{"compound": "V2CO", "space_group": "P63/mmc", "system": "+1.2% shear strain between [0001] and [1-100]", "method": "MS-B86bl", "density of states within about 0.2 eV of the Fermi energy [states/eV per atom]": 0.540}
{"compound": "Cd2Si2PAs3", "space_group": "Cm", "system": "P1 order with 50% unlike pairs", "method": "DFT (r2SCAN)", "volume [Å³/atom]": 23.6}
{"compound": "Ru3PtNi2", "space_group": "Pmma, orthorhombic", "method": "rSCAN", "computed bandgap [eV]": 0.00}
{"compound": "scheelite LuNbO4", "space_group": "I4_1/a, tetragonal", "system": "+0.8% isotropic strain within the (001) plane", "method": "DFT (r2SCAN)", "electron effective mass m* [m_0]": 2.29}
{"compound": "Sc2GaF9", "space_group": "P-3m1", "system": "-3.6% uniaxial strain along [0001]", "method": "DFT (LDA)", "remark": "doubtful", "electron effective mass m* [m_0]": 3.92}
{"compound": "Ag2MnCl4", "space_group": "I-4, tetragonal", "method": "GW (G0W0@HSE06)", "computed bandgap [eV]": 4.62}
{"compound": "Mg2SnSe4", "space_group": "Fd-3m, cubic", "method": "DFT (PBEsol)", "volume [Å³/atom]": 24.5}
{"compound": "BiSnPS6", "space_group": "R3", "system": "+3% biaxial strain in the (0001) plane", "method": "r2SCAN+D3(BJ)", "volume [Å³/atom]": 22.4}
{"compound": "Sc4SiGeS2", "space_group": "P2/m, monoclinic", "method": "DFT (PBEsol)", "volume [Å³/atom]": 18.5}
{"compound": "MnCoSn", "space_group": "I4mm", "method": "DFT (PBEsol)", "ΔEf [eV per atom]": 0.13}
{"compound": "In5SnAsP2Te", "space_group": "P1, triclinic", "method": "MACE-MPA-0 (machine-learned potential)", "lowest optical phonon frequency at Γ (imaginary shown as negative) [cm^-1]": 52.37}
{"compound": "In4SnC2S", "space_group": "P-6m2, hexagonal", "method": "DFT (PBEsol)", "density of states within about 0.2 eV of the Fermi energy [states/eV per atom]": 0.223}
{"compound": "Pt5PbP", "space_group": "P4/mmm, tetragonal", "system": "-2.4% isotropic strain within the (110) plane", "method": "r2SCAN+rVV10", "density of states within about 0.2 eV of the Fermi energy [states/eV per atom]": 0.411, "strain energy Es [meV atom⁻¹]": 23.25, "half-trace of the in-plane stress tensor (compression negative) [GPa]": -9.163}
{"compound": "CaZnSi", "space_group": "P-6m2, hexagonal", "method": "DFT (r2SCAN)", "bulk modulus K [GPa]": 60}
{"compound": "Y2NbCu6", "space_group": "P6/mmm", "method": "hybrid DFT (HSE06)", "density of states within about 0.2 eV of the Fermi energy [states/eV per atom]": 0.527}
{"compound": "PbSn4Se5", "space_group": "C2/m, monoclinic", "system": "+2.4% isotropic strain within the (001) plane", "method": "GAM", "volume [Å³/atom]": 32.0}
{"compound": "Y7Ir2Te2", "space_group": "Imm2, orthorhombic", "system": "+0.5% isotropic strain within the (010) plane", "method": "DFT (PBEsol)", "volume [Å³/atom]": 25.9}
{"compound": "PbAgTeF", "space_group": "P4/nmm, tetragonal", "method": "DFT (r2SCAN)", "volume [Å³/atom]": 22.6}
{"compound": "Ge5Si2", "space_group": "R3m, rhombohedral", "system": "at p = 1.5 GPa", "method": "GFN1-xTB (tight binding)", "volume [Å³/atom]": 23.2}
{"compound": "Pd3V2S8", "space_group": "P-3m1", "method": "HSE06+D3(BJ)", "computed minimum direct energy gap [eV]": 2.388, "harmonic mean of the directional hole effective masses [m_0]": 1.035}
{"compound": "CrB2", "space_group": "Cmmm, orthorhombic", "system": "↑↓↑↓ spin order", "measured": "CrB2 (P6/mmm): ordered moment 0.5 μB (for Cr, in a cycloidal order, by neutron scattering, on a very thin sample)", "method": "MGGAC", "maximum atom-resolved spin moment [μB]": 2.078}
{"compound": "HgZn2Te3", "space_group": "Cm", "system": "Cm order", "method": "DFT (LDA)", "remark": "doubtful: it includes the strain energy of another functional's geometry", "ΔEf [eV per atom]": -0.26}
{"compound": "2H-CuAlO2", "space_group": "P63/mmc", "method": "DFT (PBEsol)", "computed minimum direct energy gap [eV]": 2.517}
{"compound": "MgZrFeGe2", "space_group": "C2/m, monoclinic", "method": "DFT (r2SCAN)", "density of states within about 0.2 eV of the Fermi energy [states/eV per atom]": 0.616}